Calculated properties

- PuNi4 (space group C2/m): r²SCAN calculated electronic band gap 0.00 eV
- Mg2Zr3O8 (space group P63mc): r2SCANh calculated electronic band gap 5.55 eV
- K2AgIrBr6 (space group P-3m1): HSE calculated electronic band gap 2.75 eV
- FeGa2Se4 (space group P-3m1): HSE calculated electronic band gap 1.22 eV
- Ni5SnAs2 (space group Cmcm): r²SCAN calculated electronic band gap 0.00 eV
- double perovskite La2MgMnO6: r2SCAN+U calculated electronic band gap 2.96 eV
- Dy2Se2S (space group Pnma): r2SCAN+rVV10 (remark: 4f levels left out) calculated electronic band gap 0.74 eV
- Sr2CuGaO3S (space group P4/nmm): HSE calculated electronic band gap 2.05 eV; vs experiment: band gap 2.43 eV (powder, diffuse reflectance)
- Mg2GaSbO6 (space group R3): HSE calculated electronic band gap 5.14 eV
- 15R-ZnS: HSE calculated electronic band gap 3.48 eV; vs experiment: ZnS (sphalerite, F-43m): band gap 3.6 eV
- In2GeS (space group I-42d): r²SCAN calculated electronic band gap 0.34 eV
- Ca4Ir6O19 (space group I23): r²SCAN calculated electronic band gap 0.00 eV
- ScInF6 (space group R-3): DD-r2SCANH with spin-orbit coupling calculated electronic band gap 12.03 eV
- SrC2O2N2 (space group Cc): HSE calculated electronic band gap 5.45 eV
- YHf3N4 (space group R-3m): r²SCAN calculated electronic band gap 0.00 eV
- CuCd3InS5 (space group P1): HSE calculated electronic band gap 1.50 eV